Task: estimate the RPBE result for the (001) surface of NdRuSi (P4/nmm).
Answer: DFT (RPBE) adsorption energy for N* -0.81 eV

Task: estimate the r²SCAN+rVV10 result for the (0001) CsLa₃Sb₂Te₂ surface (No. 194).
Answer: ionisation energy 1.43 eV

Q: What does HSE give for scheelite-type RbTcO₄?
A: The calculated Eg^dir is 4.93 eV.

Q: What does r²SCAN+rVV10 give for TlSc₂InS₄ (No. 166)?
A: The formation energy from the elements is -1.54 eV atom⁻¹.

Q: What does r²SCAN give for the (013) Ho₃Ir₃Ga₈ surface (No. 71)?
A: The surface energy per unit area is 1.45 J m⁻².

Q: What does PET-MAD give for the (11-21) DyIrSn surface (No. 189)?
A: The MLIP molecular adsorption energy of CH₄ (MLIP-relaxed structures) is -0.36 eV and the co-adsorption energy of neighbouring CH₄ fragments from a machine-learning interatomic potential at its own optimised geometries is -0.35 eV.

Q: What does r²SCAN give for TlAlF₄ (No. 140)?
A: The theoretical density is 6.20 g cm⁻³, the energy above the lowest-energy combination of other phases is -20 meV per atom and the E_coh is 4.78 eV atom⁻¹.
Experimentally, TlAlF4 (tetragonal, P4/mmm) has a density of 6.09 g/cm³.

Q: What does BEEF-vdW against the same mixture give for Co₂HfGe (No. 225) (compare: mixture)?
A: The E(compound) − E(competing-phase mixture) in BEEF-vdW is 39 meV per atom.

Q: What does r²SCAN give for Ca₃Zr₂Nb₂N₈ (No. 5)?
A: The average volume per atom is 13.6 Å3/atom.

Task: estimate the r²SCAN result for the (101) ordered Zr₀.₅Ti₀.₅O₂ surface (No. 119).
Answer: surface energy per unit area 0.81 J m⁻²

Q: What does HSE06, with the vacuum from r²SCAN+rVV10 give for the (001) surface of Sb2Te5O16F8 (P-1)?
A: The HSE06 ionization potential is 11.40 eV and the hybrid-functional (HSE06) electron affinity at the most stable facet is 7.99 eV.

Task: estimate the r²SCAN+rVV10 result for ordered Ga₀.₅Al₀.₅ (No. 156).
Answer: average volume per atom 16.6 Å3/atom

Task: estimate the r²SCAN result for HfZrO2 (P-6).
Answer: formation energy from the elements -2.84 eV atom⁻¹

Task: estimate the r²SCAN result for the (001) surface of Ca2Ru3IrSi4 (P42/mcm) (another cut).
Answer: surface energy per unit area 1.34 J m⁻²

Q: What does r²SCAN give for RbKGeF₆ (No. 216)?
A: The formation energy from the elements is -2.99 eV atom⁻¹.

Q: What does r²SCAN give for the (001) brannerite-type MgV₂O₆ surface (No. 12)?
A: The surface energy per unit area is 0.52 J m⁻².

Task: estimate the VASP (PBEsol with hybrid band edges) result for zinc-doped GaN containing 32 mol% AlN, with a dopant concentration of 10^15.5 cm⁻³, after growth in 10^−6 bar of hydrogen at 800 °C and anion share 0.9 (remark: hydrogen from H2 or its compound with the anion, whichever gives it the lower chemical potential).
Answer: acceptor transition level relative to the VBM 1.02 eV

Q: What does HSE give for Ba₃Sc₂O₅Cl₂ (No. 139)?
A: The calculated bandgap is 5.19 eV.

Q: What does HSE give for chalcopyrite MgSiAs₂?
A: The calculated bandgap is 1.81 eV.
In the lab, it shows a band gap of 1.83 eV.

Q: What does r²SCAN give for Na₃Sc(BO₃)₂ (No. 14)?
A: The formation energy from the elements is -2.68 eV atom⁻¹.

Task: estimate the Quantum ESPRESSO (PBE) result for a 21-µm-thick diamond-cubic carbon drift layer doped at 2×10¹⁵ cm⁻³ (remark: an upper limit).
Answer: log₁₀ J_tun at breakdown -20 A/cm²

Q: What does r²SCAN give for the (001) CaHfPd₂ surface (No. 123)?
A: The E_vac − EF is 2.11 eV.

Q: What does r²SCAN give for an interstitial He atom in MgZr₄C₂N₃ (No. 156)?
A: The He–host binding energy for a single guest atom is -1.31 eV, the lattice volume expansion due to a single helium interstitial is 2.4 Å³ and the difference in total cell magnetic moment (with minus without one interstitial He atom) is 0.00 μ_B.

Q: What does our DFT code (r²SCAN) give for lithium-doped ZnTe with a dopant concentration of 10^18.3 cm⁻³, annealed at 450 °C after growth at 1000 °C, an anion share of 0.55 and a hydrogen partial pressure of 10^0 bar?
A: The base-10 logarithm of the equilibrium solubility in cm⁻³ is 20.60 and the supersaturation Δμ is -0.773 eV.

Task: estimate the r²SCAN result for Bi₂ClF₅ (No. 71).
Answer: theoretical density 7.14 g cm⁻³ and energy above the lowest-energy combination of other phases 18 meV per atom

Q: What does r²SCAN give for CaF2-type PtAl₂?
A: The net magnetic moment μ is 0.00 Bohr magnetons per atom.

Q: What does Quantum ESPRESSO (PBE, charged gate) give for Br|Ge1Si1|CH3 at −1% strain with 23.5×10¹² electrons per cm²?
A: The Stark shift of the band gap is 67 meV, the VG is 1.60 V and the capacitance-equivalent thickness t_CET is 1.40 nm.

Q: What does r²SCAN, of the electrons alone, at long wavelengths give for La₂ScAlO₆ (No. 148)?
A: The RI is 2.138 and the birefringence Δn is 0.061.

Q: What does r²SCAN give for CuZnS₂ (No. 115)?
A: The theoretical density is 4.36 g cm⁻³, the energy above the lowest-energy combination of other phases is 21 meV per atom, the E_coh is 3.44 eV atom⁻¹ and the DOS(EF) is 0.44 per eV per atom.

Task: estimate the r²SCAN+rVV10 result for B2 ZrPd.
Answer: theoretical density 8.92 g cm⁻³, energy above the lowest-energy combination of other phases 100 meV per atom, E_coh 5.79 eV atom⁻¹ and DOS(EF) 1.08 per eV per atom

Q: What does r²SCAN give for In(OH)3 (R-3)?
A: The average volume per atom is 9.1 Å3/atom.

Q: What does r²SCAN+rVV10 give for TlPd₂Se₃ (No. 166)?
A: The calculated bandgap is 0.44 eV.